Calculated properties

In₂VMn₃B₄ (#8) | PBEsol | density 7.707 g/cm³ | mean distance to the nearest neighbour 2.068 Å | lattice constant a 5.799 Å | lattice constant b 5.854 Å | lattice constant c 6.370 Å | β of the conventional cell 103.2 °
CoFe₂Mn (#74) | PBEsol | density 8.511 g/cm³ | mean distance to the nearest neighbour 2.427 Å | lattice constant a 5.571 Å | lattice constant b 5.617 Å | lattice constant c 5.626 Å | mean distance from Fe to its 8 nearest neighbours 2.427 Å
Ge₂Se₃S (#8) | PBE+D3(BJ) | density 4.164 g/cm³ | mean distance to the nearest neighbour 2.323 Å | lattice constant a 10.89 Å | lattice constant b 6.067 Å | lattice constant c 5.983 Å | β of the conventional cell 123.3 °
GaAlY₂O₆ (#146) | PBEsol | density 5.833 g/cm³ | mean distance to the nearest neighbour 1.964 Å | lattice constant a 5.329 Å | lattice constant c 12.87 Å | mean distance from Y to its 6 nearest neighbours 2.346 Å
Ni₄Pd₂VHfGe₄ (#107) | PBEsol | density 9.747 g/cm³ | mean distance to the nearest neighbour 2.412 Å | lattice constant a 5.148 Å | lattice constant c 12.44 Å | mean distance from Hf to its 9 nearest neighbours 2.729 Å | mean distance from V to its 9 nearest neighbours 2.676 Å
ZrSi₂N₄ (#9) | PBE | density 4.393 g/cm³ | mean distance to the nearest neighbour 1.772 Å | lattice constant a 6.266 Å | lattice constant b 9.735 Å | lattice constant c 5.745 Å | β of the conventional cell 118.6 °
CoNiCd2Sb8 (P-1) | PBE | density 7.396 g/cm³ | mean distance to the nearest neighbour 2.603 Å | lattice constant a 6.592 Å | lattice constant b 6.626 Å | lattice constant c 6.767 Å | mean distance from Ni to its 6 nearest neighbours 2.607 Å
CrB4 (Pnnm) | PBEsol | density 4.383 g/cm³ | mean distance to the nearest neighbour 1.787 Å | lattice constant a 4.683 Å | lattice constant b 5.449 Å | lattice constant c 2.828 Å | mean distance from Cr to its 12 nearest neighbours 2.159 Å [measured: density 4.25 g/cm³ (theoretical density), a = 4.747, b = 5.48, c = 2.868 Å (single crystal, single-crystal X-ray diffraction, on the paper's own axes)]
Sn₃GeTe₄ (#221) | PBEsol | density 6.537 g/cm³ | mean distance to the nearest neighbour 3.101 Å | lattice constant a 6.202 Å | mean distance from Sn to its 6 nearest neighbours 3.101 Å | mean distance from Ge to its 6 nearest neighbours 3.101 Å
MoNbSi₃C₅ (#8) | r²SCAN | density 4.752 g/cm³ | mean distance to the nearest neighbour 1.916 Å | lattice constant a 16.70 Å | lattice constant b 3.105 Å | lattice constant c 4.675 Å | β of the conventional cell 106.1 °
AlInAsP (#31) | PBE | density 4.154 g/cm³ | mean distance to the nearest neighbour 2.464 Å | lattice constant a 4.110 Å | lattice constant b 8.291 Å | lattice constant c 5.811 Å | mean distance from P to its 4 nearest neighbours 2.465 Å
InAl₃Ag₄Te₈ (#5) | r²SCAN | density 5.430 g/cm³ | mean distance to the nearest neighbour 2.684 Å | lattice constant a 9.064 Å | lattice constant b 12.27 Å | lattice constant c 9.064 Å | β of the conventional cell 90.00 °
RhNiAs₂Se₆ (#5) | rev-vdW-DF2 | density 5.974 g/cm³ | mean distance to the nearest neighbour 2.458 Å | lattice constant a 6.435 Å | lattice constant b 11.17 Å | lattice constant c 6.396 Å | β of the conventional cell 108.2 °
Li₈SiGeO₈ (#38) | PBEsol | density 2.829 g/cm³ | mean distance to the nearest neighbour 1.808 Å | lattice constant a 5.961 Å | lattice constant b 7.664 Å | lattice constant c 7.305 Å | mean distance from Ge to its 4 nearest neighbours 1.772 Å
InAl₂GaZn₂O₈ (#12) | PBE | density 5.417 g/cm³ | mean distance to the nearest neighbour 1.974 Å | lattice constant a 10.31 Å | lattice constant b 5.899 Å | lattice constant c 6.072 Å | β of the conventional cell 124.3 °
TiO₂ (#154) | PBE | density 2.208 g/cm³ | mean distance to the nearest neighbour 1.817 Å | lattice constant a 5.742 Å | lattice constant c 6.310 Å | mean distance from Ti to its 4 nearest neighbours 1.817 Å [measured: TiO2 (phase not stated): density 4.23 g/cm³ (fully dense)]
NbHf₂CN₂ (#107) | PBEsol | density 11.97 g/cm³ | mean distance to the nearest neighbour 2.217 Å | mean distance from Nb to its 6 nearest neighbours 2.246 Å
Pb₂InMgNa₄ (#187) | PBE | density 4.378 g/cm³ | mean distance to the nearest neighbour 3.197 Å | mean distance from Mg to its 3 nearest neighbours 3.040 Å | mean distance from In to its 3 nearest neighbours 3.040 Å
Ca2Br3Cl (Pm) | PBEsol | density 3.194 g/cm³ | mean distance to the nearest neighbour 2.800 Å | lattice constant a 6.436 Å | lattice constant b 4.257 Å | lattice constant c 6.747 Å | β of the conventional cell 92.04 °
ilmenite-type NbNaO₃ (#148) | PBEsol | density 4.253 g/cm³ | mean distance to the nearest neighbour 1.986 Å | lattice constant a 5.330 Å | lattice constant c 15.61 Å | mean distance from Na to its 6 nearest neighbours 2.408 Å [measured: a = 5.343, c = 15.649 Å (time-of-flight powder neutron diffraction); NbNaO3 (orthorhombic, Pbcm): density 4.55 g/cm³]
TaTe4 (P4/mcc) | PBE | density 7.527 g/cm³ | mean distance to the nearest neighbour 2.900 Å | lattice constant a 6.637 Å | lattice constant c 6.925 Å | mean distance from Ta to its 8 nearest neighbours 2.900 Å [measured: a = 6.51, c = 6.81 Å (powder X-ray diffraction)]
GaAlSc₂O₆ (#8) | PBEsol | density 4.084 g/cm³ | mean distance to the nearest neighbour 1.859 Å | lattice constant a 12.70 Å | lattice constant b 3.140 Å | lattice constant c 5.892 Å | β of the conventional cell 102.1 °
Mg₂BrCl₃ (#8) | PBE+D3(BJ) | density 2.796 g/cm³ | mean distance to the nearest neighbour 2.529 Å | lattice constant a 13.56 Å | lattice constant b 3.670 Å | lattice constant c 6.343 Å | β of the conventional cell 117.8 °
Al₂Ga₄As₃P₃ (#1) | r²SCAN | density 4.186 g/cm³ | mean distance to the nearest neighbour 2.383 Å | lattice constant a 6.790 Å | lattice constant b 6.791 Å | lattice constant c 7.557 Å | mean distance from P to its 4 nearest neighbours 2.375 Å
ScAlO3 (Imma) | r²SCAN | density 4.197 g/cm³ | mean distance to the nearest neighbour 1.914 Å | lattice constant a 5.120 Å | lattice constant b 7.393 Å | lattice constant c 5.015 Å | mean distance from Sc to its 5 nearest neighbours 2.134 Å [measured: ScAlO3 (perovskite, Pnma): density 4.28 g/cm³]
Si₂Se₃S (#5) | PBE | density 3.410 g/cm³ | mean distance to the nearest neighbour 2.235 Å | lattice constant a 10.69 Å | lattice constant b 5.962 Å | lattice constant c 5.848 Å | β of the conventional cell 121.8 °
InGa2AlO6 (R3) | PBEsol | density 6.183 g/cm³ | mean distance to the nearest neighbour 1.936 Å | lattice constant a 5.074 Å | lattice constant c 13.63 Å | mean distance from In to its 6 nearest neighbours 2.172 Å | mean distance from Ga to its 6 nearest neighbours 2.020 Å
SnHfGe₄Si₂O₁₆ (#12) | PBEsol | density 6.412 g/cm³ | mean distance to the nearest neighbour 1.868 Å | lattice constant a 8.877 Å | lattice constant b 5.833 Å | lattice constant c 10.01 Å | β of the conventional cell 115.9 °
W₅Nb₃ (#229) | PBEsol | density 15.28 g/cm³ | mean distance to the nearest neighbour 2.765 Å | lattice constant a 6.385 Å | mean distance from Nb to its 8 nearest neighbours 2.765 Å | mean distance from W to its 8 nearest neighbours 2.765 Å
AlInN2 (P2/m) | r²SCAN | density 6.691 g/cm³ | mean distance to the nearest neighbour 2.128 Å | lattice constant a 5.427 Å | lattice constant b 3.080 Å | lattice constant c 7.564 Å | β of the conventional cell 90.09 °
Sn₃GeSe₄ (#160) | PBEsol | density 6.048 g/cm³ | mean distance to the nearest neighbour 2.791 Å | lattice constant a 8.324 Å | lattice constant c 10.22 Å | mean distance from Se to its 6 nearest neighbours 2.950 Å
B6PN5 (P31m) | PBEsol | density 3.388 g/cm³ | mean distance to the nearest neighbour 1.611 Å | lattice constant a 4.614 Å | lattice constant c 4.411 Å | mean distance from N to its 4 nearest neighbours 1.604 Å | mean distance from P to its 4 nearest neighbours 1.843 Å